According to r2SCAN, a (001)-oriented film of lithium nitride hydride (ca. 10 Å thick) has an EA of 1.2 eV.
Experiment gives SiO2 (phase not stated) an electron affinity of 0.9 eV. At the HSE06@PBE level, the (001) surface of low cristobalite (silica) (slab thickness = 5.3 Å) shows an EA of 4.1 eV.
At the PBE level, Cd2SSe (11-20) [P3m1, No. 156] (slab thickness = 4.3 Å) shows an EA of 3.8 eV.
At the HSE06@PBE level, Zr2O2STe (100) [P2_1, No. 4] (slab thickness = 17.4 Å) shows an EA of 3.7 eV.
Experiment gives SnTe (cubic, Fm-3m) an electron affinity of 4.5 eV (298 K). At the PBEsol level, cubic tin telluride (001) (slab thickness = 15.7 Å) shows an EA of 3.9 eV.
Experimentally, CdTe (F-43m) has an electron affinity of 4.28 eV. At the PBE level, wurtzite cadmium telluride (11-20) [P6_3mc, No. 186] (slab thickness = 9.3 Å) shows an EA of 3.9 eV.
According to PBE, a 2D sheet of Ga4In7AlTe2Se10 (remark: doubtful) has an EA of 4.3 eV.
According to r2SCAN, the (001) surface of rock-salt MgSe [Fm-3m] (13.6 Å film) has an EA of 3.1 eV.
At the r2SCAN level, Al2PAs (11-20) [R3m, No. 160] (slab thickness = 15.8 Å) shows an EA of 4.4 eV.
According to PBE, a 2D sheet of ScSnSbTe4 (remark: doubtful) has an EA of 3.7 eV.
Experimentally, Si3N4 (amorphous) has an electron affinity of 2.1 eV. At the r2SCAN+D4 level, beta-silicon nitride (0001) (slab thickness = 7.3 Å) shows an EA of 3.6 eV.
According to r2SCAN+D3(BJ), Ga2GeSiO7 (010) [Cm, No. 8] (slab thickness = 8.1 Å) has an EA of 4.8 eV.
According to rSCAN, LiNaSiH6 (110) [F-43m, No. 216] (slab thickness = 10.0 Å) has an EA of 2.8 eV.
At the HSE06@PBE level, magnesium metasilicate (100) [C2/m, No. 12] (slab thickness = 6.2 Å) shows an EA of 2.4 eV.
At the PBE level, the (110) surface of GeSiO4 [I41md] (4.3 Å film) shows an EA of 5.5 eV.
At the PBEsol level, a sheet of AlN shows an EA of 2.4 eV.
At the PBE+D3 level, a sheet of Mg2SnBr6 [C2/m] (1 layer) shows an EA of 3.4 eV.
At the PBEsol level, a sheet of InI [Cmcm] (2 layers) shows an EA of 3.2 eV.
According to LDA, a 2D sheet of HgMgI4 [P2_1/m, No. 11] (2L) has an EA of 4.4 eV.
Measurements on AlAs (zincblende, F-43m) find an electron affinity of 3.5 eV (298 K). According to RPBE, zinc blende aluminum arsenide (110) [F-43m, No. 216] (slab thickness = 10.0 Å) has an EA of 4.5 eV.
In the lab, SnS2 (P-3m1) shows an electron affinity of 4.16 eV (single crystal, 300 K, slight surface contamination, possible band bending, XPS and IPES). According to PBE+D3, a 2D sheet of 2H-tin disulfide (3L) has an EA of 5.6 eV.
At the PBEsol+U level, rutile manganese(II) fluoride (001) (slab thickness = 6.6 Å) (remark: not the ground state) shows an EA of 2.8 eV.
According to PBEsol, AlIn2N3 (010) [Imm2, No. 44] (slab thickness = 20.3 Å) has an EA of 4.6 eV.
At the PBEsol level, hafnium silicate (110) [F-43m, No. 216] (slab thickness = 5.8 Å) shows an EA of 4.4 eV.
At the LDA level, a 2D sheet of TiHfS6 [Pm, No. 6] (2L) (remark: doubtful) shows an EA of 5.8 eV.
According to WC, a 2D sheet of antimony selenide has an EA of 4.4 eV.
Experiment gives HfO2 (phase not stated) an electron affinity of 2.5 eV. According to PBE, hafnium oxide (100) [P4_2/nmc, No. 137] (slab thickness = 14.2 Å) has an EA of 1.8 eV.
At the r2SCAN+D3(BJ) level, a 2D sheet of Mo2S3Se [P2_1/m, No. 11] (1 ML) (remark: doubtful) shows an EA of 4.4 eV.
At the rev-vdW-DF2 level, a 2D sheet of rucklidgeite (Bi2PbTe4) (1 ML) shows an EA of 4.5 eV.
At the PBE level, the (11-20) surface of MgZnO2 [P3m1] (4.9 Å film) shows an EA of 3.5 eV.
At the PBEsol level, the (110) surface of tiemannite (mercury selenide) (slab thickness = 6.6 Å) shows an EA of 4.6 eV.
According to r2SCAN+D3(BJ)-ATM, a 2D sheet of Zr2S2SeTe [Pm, No. 6] (1 ML) has an EA of 5.0 eV.